SevenNet-0 (machine-learned potential) gives SrHOI (P63mc) a formation energy of -1.94 eV atom⁻¹. r2SCAN+SOC gives ZrTiCo2Cu2In2 (P-4m2, tetragonal) (+1.6% biaxial strain in (110), no Poisson relaxation) a D(E) averaged from about 0.2 eV below to about 0.2 eV above E_F of 0.903 states/eV per atom, an E_strain of 7.402 meV/atom and an average in-plane stress (tensile positive) of 4.806 GPa. vdW-DF3-opt1 predicts that Cs2AlH5 (P4/mmm, tetragonal) has a formation energy of -0.35 eV atom⁻¹. PET-OMat-S (machine-learned potential) predicts that Nb3VSn2 (Amm2, orthorhombic) (in the unit cell of HfNb3Sn2) (remark: without LO-TO splitting) has a highest optical phonon frequency at Γ of 198 cm⁻¹. r2SCAN predicts that Mo3Ag2Cu3 (Amm2, orthorhombic) (remark: doubtful: it includes the strain energy of another functional's geometry) has a formation energy of 0.46 eV atom⁻¹. HSE06 predicts that Ta3Nb2CN4 (P3m1) has a calculated bandgap of 0.00 eV. HSE06 gives LaCuO2 (P63/mmc) an atomic volume of 18.1 Å^3/atom. Experimentally, LaCuO2 (R-3m) has a volume of 18.10 Å³/atom (diffraction). PET-MAD-S 1.6 (machine-learned potential) predicts that CaCdF4 (Pmmn, orthorhombic) (2/2 superlattice) has a lattice thermal conductivity at 300 K, averaged over x, y and z of 3.673 W/(m·K) and a mean phonon thermal conductivity κ_ph at 300 K, excluding phonon-isotope scattering of 3.682 W/(m·K). r2SCAN gives V5Mo (P2/m, monoclinic) an atomic volume of 13.6 Å^3/atom. LDA gives ZrTiS4 (P-3m1, trigonal) ((0001)-plane biaxial strain: -0.75%) an atomic volume of 18.8 Å^3/atom. HSE06 predicts that MgPdAgIn (F-43m) has a bulk modulus K of 95 GPa. HISS+SOC predicts that AgSn2 (Pnnm, orthorhombic) has a D(E) averaged from about 0.2 eV below to about 0.2 eV above E_F of 0.324 states/eV per atom. MACE-MPA-0 (machine-learned potential) gives Ti2Sn (P6_3/mmc, hexagonal) an atomic volume of 18.2 Å^3/atom. Experimentally, it has a volume of 17.81 Å³/atom (diffraction). r2SCAN predicts that PbO2 (Pnma) has an atomic volume of 13.3 Å^3/atom. Measurements on PbO2 (P42/mnm) find a volume of 13.88 Å³/atom (diffraction). r2SCAN+rVV10 predicts that Pb3SnSe2S2 (C2/m, monoclinic) has an atomic volume of 27.0 Å^3/atom. LDA gives NbTe3Se8 (C2/m, monoclinic) (remark: doubtful: it includes the strain energy of another functional's geometry) a formation energy of -0.17 eV atom⁻¹. r2SCAN predicts that Zr3Ti3Ga2P (P-62m, hexagonal) has an atomic volume of 17.8 Å^3/atom. PET-MAD-S 1.6 (machine-learned potential) gives Ba2Zn2AsSbF2 (P4mm) (-1% uniaxial strain along [100]) (remark: without LO-TO splitting) a highest optical phonon frequency at Γ of 258 cm⁻¹. HSE06 gives MgHfO3 (R-3) an atomic volume of 11.5 Å^3/atom. r2SCAN predicts that Li3VO4 (P-43m) has a formation energy of -2.58 eV atom⁻¹. WC gives CaMg2P2 (P-3m1, trigonal) (-1.2% [0001] uniaxial strain) a calculated bandgap of 1.26 eV. r2SCAN predicts that Zn3Sn3Sb5P (Cm) has a D(E) averaged from about 0.4 eV below to about 0.4 eV above E_F of 0.076 states/eV per atom and a mixing energy relative to ZnSnP2 and ZnSnSb2 in the R3m structure of 1.731 meV/atom. r2SCAN gives Zr2SiGeO8 (I-4m2) a formation energy of -3.10 eV atom⁻¹. HSE06 predicts that Ti4SnPN2 (P-6m2, hexagonal) has a D(E) averaged from about 0.2 eV below to about 0.2 eV above E_F of 0.423 states/eV per atom.